First-principles data

* (010) monoclinic MgBeSe2 surface in Cm, 9.6 Å film: HISS calculated direct gap E_g,dir 4.131 eV
* (010) orthorhombic CaHOF surface in Pmn21, 11.1 Å film: HISS calculated direct gap E_g,dir 7.527 eV
* orthorhombic BaZnO2 in Pna21: HSE12 calculated direct gap E_g,dir 4.360 eV
* monoclinic ordered GaP0.4As0.4Sb0.2 in C2: HISS calculated direct gap E_g,dir 2.120 eV, hole effective mass m_h* harmonically averaged over directions 0.216 m0
* BaZrWN4 in P21/m, (110) surface, 8.0 Å film: HSE06 (remark: doubtful: the cells may differ in a second way, such as a distortion that only some of them made, so their differences needn't come from the stated change) calculated direct gap E_g,dir 2.841 eV
* (010) monoclinic SrLaCuTe3 surface in P21/m, 6.6 Å film: HSE06 calculated direct gap E_g,dir 1.587 eV
* triclinic ZnTiO3 in P-1: TM calculated direct gap E_g,dir 3.459 eV; vs observed: ZnTiO3 (R-3): band gap = 3.06 eV
* HfSe2 in R-3m: SCAN calculated direct gap E_g,dir 1.711 eV; vs observed: HfSe2 (1T, P-3m1): smallest direct gap = 2.02 eV (reflectivity)
* (010) monoclinic LaCoC2 surface in Cc, 13.5 Å film: r²SCAN+rVV10 (remark: doubtful: the gap is so narrow that the bands may be crossed or inverted) calculated direct gap E_g,dir 0.254 eV
* SrMg2F6 in P-31m, (11-20) surface, 5.2 Å film: HSE06 calculated direct gap E_g,dir 8.319 eV
* (110) monoclinic La2Ti2O7 surface in C2/m, 11.6 Å film: vdW-DF-cx calculated direct gap E_g,dir 4.050 eV; vs observed: bulk La2Ti2O7 (P21): optical gap = 4.0 eV
* (010) monoclinic LiSeAsS surface in Cm, 10.6 Å film: HSEsol calculated direct gap E_g,dir 1.512 eV
* monoclinic ordered SnPtS0.5Se3.5 in Cm: HSE03 calculated direct gap E_g,dir 1.028 eV, hole effective mass m_h* harmonically averaged over directions 0.384 m0
* FrGaS2 in C2/c, (001) surface, 10.9 Å film: HSE06 calculated direct gap E_g,dir 3.648 eV
* (100) tetragonal Rb2N3I surface in P4/mbm, 6.2 Å film: HISS calculated direct gap E_g,dir 5.286 eV
* orthorhombic MoSSe in Pnnm: HSE06+D3 calculated direct gap E_g,dir 1.889 eV
* orthorhombic ScOCl in Pmmn, freestanding sheet, 1 layer: HISS calculated direct gap E_g,dir 6.943 eV
* (010) monoclinic KCaBrI2 surface in P21/m, 9.2 Å film: SCAN+rVV10 calculated direct gap E_g,dir 4.415 eV
* tetragonal Rb2PdH2 in I4/mmm: rSCAN calculated direct gap E_g,dir 1.497 eV
* (001) orthorhombic TlCO2H surface in Pnna, 5.8 Å film: PBEsol calculated direct gap E_g,dir 2.691 eV
* In3AlO6 in P-6m2, (11-20) surface, 5.1 Å film: LDA calculated direct gap E_g,dir 1.015 eV
* BeZn2SSe2 in Imm2: r²SCAN calculated direct gap E_g,dir 2.648 eV
* (11-20) rhombohedral LuTlS2 surface in R-3m, 7.7 Å film: HSEsol calculated direct gap E_g,dir 2.749 eV
* Sn2Ge3Se2Te3 in R3m: HISS calculated direct gap E_g,dir 0.837 eV, hole effective mass m_h* harmonically averaged over directions 0.317 m0